MACE-MPA-0 (machine-learned potential) predicts that HfNbSi2O8 (I-4m2) has a shear modulus (Hill average) of 88.90 GPa, a Young's modulus (Hill average) of 232.8 GPa, an elastic constant C11 of 346.1 GPa, an elastic constant C12 of 77.47 GPa, an elastic constant C13 of 143.3 GPa and an elastic constant C33 of 449.4 GPa.

DFT-PBE predicts that ordered Sn₀.₅Si₀.₅O₂ (F-43m, #216) has a lowest optical phonon at the zone centre (negative if imaginary) of -121.1 cm⁻¹, a mean electronic relative permittivity of 2.247, a long-wavelength refractive index (mean over directions) of 1.499 and a birefringence (extraordinary less ordinary index) of 0.000.

When RuB2 (Pmmn) is measured, the bulk modulus is 281 GPa (X-ray diffraction under pressure). PET-OMat-S (machine-learned potential) predicts that RuB₂ (Fddd, #70) has a bulk modulus of 291 GPa.

Experiment gives unstrained Rb3Bi (Fe3Al type (D0_3), Fm-3m) a = 8.898 Å. Experiment gives unstrained Rb3Bi (cubic, Fm-3m) a density of 4.27 g/cm³ (X-ray density). DFT-r2SCAN gives cubic Rb₃Bi (+1.5% axial strain in the [111] direction) a lattice constant a of 9.034 Å, a density of 4.193 g/cm³, a mean distance to the nearest neighbour of 3.896 Å, a shortest distance from Bi to its first shell of neighbours of 3.895 Å, a longest distance from Bi to its first shell of neighbours of 3.963 Å and a mean transverse strain of -0.184 %.

MACE-MPA-0 (machine-learned potential) predicts that YInGa₂Al₂P₆ (Cm, #8) (under biaxial strain of -0.8% in the (010) plane) has a volume of 22.9 Å³ per atom.

DFT-r2SCAN gives MoReS₃Se (Pm, #6) (under biaxial strain of +3% in the (001) plane) a calculated band gap of 0.00 eV.

DFT-PBE gives NaCl-type MgSe (-0.75% axial strain in the [110] direction) a volume of 20.8 Å³ per atom.

PBE+U predicts that La₃Mn₅ZrO₁₄ (P321, #150) has a volume of 14.2 Å³ per atom.

Measurements on unstrained K3NaS2O8 (glaserite (aphthitalite), P-3m1) find a density of 2.7 g/cm³. Measurements on unstrained K3NaS2O8 (P-3m1) find a = 5.68, c = 7.309 Å (diffraction). DFT-PBEsol gives aphthitalite (K₃NaS₂O₈) (under biaxial strain of +2.4% in the (10-10) plane) a lattice constant c of 7.468 Å, a density of 2.630 g/cm³, a mean distance to the nearest neighbour of 1.816 Å, a shortest distance from Na to its first shell of neighbours of 2.329 Å, a longest distance from Na to its first shell of neighbours of 2.418 Å and a strain normal to the (10-10) plane of -1.376 %.

DFT-r2SCAN gives ψ-Au₃In₂ (+2% biaxial strain in (0001), no Poisson relaxation) a density of states within about 0.2 eV of the Fermi level of 0.272 states/eV per atom and a mean in-plane stress, positive in tension of 3.646 GPa.

DFT-r2SCAN gives W2CoPt (Pmm2) a volume of 14.2 Å³ per atom.

DFT-PBE predicts that Ag4CuAl5 (P-6m2) has a density of states within about 0.2 eV of the Fermi level of 0.261 states/eV per atom.